Crystal  Symmetry  Case  Theory  Result  expt.
YTlS2  R-3m  -  RPBE  reciprocal of the direction-averaged inverse hole effective mass 0.384 m₀  -
Ag2SiO3  Cmcm  -  HSE03  computed band-gap energy 2.14 eV  -
ordered Ge0.25Si0.75  R3m  +1.5% (0001) biaxial strain  PBE  cell volume per atom 21.8 Å³/atom  -
NiCoRuTi  F-43m  -  LDA  near-Fermi-level density of states (DOS, window half-width ≈ 0.2 eV) 1.010 states/eV per atom; average band velocity magnitude at EF 1.517 10⁵ m/s; spin polarization P close to the Fermi level -44.98 %; highest spin moment of any atom 1.641 Bohr magnetons  -
Ni3Nb  Pmmn  -  r2SCAN  ΔHf -0.29 eV atom⁻¹  formation enthalpy -130 kJ/mol (give or take 0.049, by calorimetry)
orthorhombic CrSmO3  -  -  PBE+U  ΔHf -3.18 eV atom⁻¹  -
GaAuSc2Ge2  Pmm2  -  vdW-DF  ΔHf -0.44 eV atom⁻¹  -
ordered AlSeCl0.5Br0.5  Pmm2  +1.2% (001) biaxial strain  PET-MAD-S 1.6+D3(BJ) (machine-learned potential)  cell volume per atom 22.9 Å³/atom  -